First-principles data

## Ca2La4Pd5Pt (I4/mmm)
PET-OMat-S (machine-learned potential) results
compression modulus: 59 GPa

## LiAuSn (P63/mmc)
OFR2 results
DOS within ~0.2 eV of E_F: 0.241 states/eV per atom

## lithium silver lead iodide LiAgPb2I6 (R3), at 4 GPa
DFT-LDA results
cell volume per atom: 31 Å^3/atom

## Ta-Mo compound TaMo5 (P2/m)
r²SCAN results
unit-cell parameter a: 4.488 Å
b: 4.484 Å
lattice constant c: 5.260 Å
crystallographic density D_x: 11.44 g/cm³
mean distance to the closest neighbouring atom: 2.734 Å
average distance d_avg from Ta to the 8 nearest atoms: 2.759 Å

## cubic GaP
HSE results
calculated bandgap energy: 2.3 eV
lab value: band gap 2.26 eV (approximate)

## Pt-Au compound PtAu3 (C2/m), -2.4% biaxial strain in the (001) plane
SevenNet-l3i5 (machine-learned potential) results
strain energy: 8.409 meV/atom
mean biaxial stress (tension positive): -3.394 GPa

## Na2TlPSe4 (I-42m)
r2SCAN+SOC results
cell volume per atom: 28 Å^3/atom

## TlSbTe2 (R3m)
r²SCAN results
cell volume per atom: 35 Å^3/atom
lab value: TlSbTe2 (R-3m): volume 32.93 Å³/atom (diffraction)

## Al6P4AsSb (P3m1)
r²SCAN results
ΔE_f: -0.6 eV per atom

## MgGaAlSe2Te2 (P1)
WC results
remark: doubtful: it includes the strain energy of another functional's geometry
ΔE_f: -0.7 eV per atom

## tetradymite-type Sb2SeTe2, +6.75% shear strain between [1-100] and [0001]
evGW0@r2SCAN results
calculated bandgap energy: 0.3 eV
lab value: unstrained Sb2SeTe2 (R-3m): band gap 0.34 eV (296 K, optical transmission)

## sodium actinium yttrium sulfide Na2AcYS4 (P2/m)
r2SCAN+D3(BJ) results
cell volume per atom: 25 Å^3/atom